Computed values

Formula & Space group & experiment & Theory & Atomic volume [A^3/atom] \\
\hline
Ca2GeO4 & P21/c & Ca2GeO4 (Pnma): volume = 14.46 Å³/atom (295 K, diffraction) & r2SCAN & 13.0 \\
Rb2LiSbCl6 & Fm-3m & - & r²SCAN+rVV10 & 27.2 \\
Tl4ErY3S8 & R-3m & - & r²SCAN+rVV10 & 25.6 \\
Ta-V-Mo compound Ta2VMo6 & C2/m & - & r2SCAN & 15.8 \\
rubidium gold hydride (Rb3AuH) & P2_1/m & - & r²SCAN+rVV10 & 46.0 \\
Sc-Ti-In compound ScTi5In6 & Immm & - & r2SCAN & 19.8 \\
mercury protactinium fluoride (Hg2PaF6) & P-31m & - & r2SCAN & 17.9 \\
CsPaOSe2 & P2_1/m & - & r²SCAN+rVV10 & 31.8 \\